crystal	space group	measured	functional	remark	V/N [Å³ per atom]
Ge2N2O	Cmc21	volume 13.68 Å³/atom (diffraction)	HSE	-	14
TiV3C2P2	P3m1	-	GGA-PBEsol	-	11
CrCs2F6	Fm-3m, no. 225	volume 20.40 Å³/atom (diffraction)	r²SCAN	-	20
ordered Nb3Al0.5Ga0.5	Pm-3, no. 200	-	r²SCAN	-	17
Na2CaMgBr6	R3	-	PET-MAD-S 1.6 (machine-learned potential)	-	29
AuS2Sb	P-1, no. 2	-	r²SCAN	-	28
ScVAu4	P4/mmm	-	GGA-PBEsol	-	17
SrMgAg2Zn	C2	-	GGA-PBEsol	-	22
AlGa3InP5	Cm, no. 8	-	GFN1-xTB (tight binding)	-	23
Nb4W3	Cm, no. 8	-	r²SCAN	-	17
La4IrZn3	Fmmm	-	PET-OMat-S (machine-learned potential)	-	26
CdPb4SSe2Te2	Cm, no. 8	-	HSE	-	29
ordered GaSb0.5As0.5	Cm, no. 8	-	PET-OMat-S (machine-learned potential)	-	27
HfMnRhTi	P4mm, no. 99	-	GGA-PBEsol	-	15
CoNi2W	Ama2, no. 40	-	r²SCAN	doubtful: the cells may be in different spin or electronic states, so their differences needn't come from the stated change	11
Ag2CuMg	Fmmm, no. 69	-	HSE	-	16
GeI2	R-3m, no. 166	GeI2 (P-6m2): volume 32.94 Å³/atom (diffraction)	r²SCAN+rVV10	-	36
NbPd2Zr3	P4/mmm, no. 123	-	GGA-PBEsol	-	18
ordered Sr0.5Ca0.5I2	P2/m, no. 10	-	rVV10	-	42
In2N3O6Tl	C2, no. 5	-	rSCAN	-	16
BeHg4Te5	Cm, no. 8	-	HSE	-	32
BaO14Sr5Ti4	Cmmm, no. 65	-	SevenNet-0 (machine-learned potential)	-	13
HfSe6TiZr	P312, no. 149	-	HSE06+D3	-	25
Br3NiRb	P6_3/mmc, no. 194	volume 28.40 Å³/atom (diffraction)	r²SCAN	not the ground state	29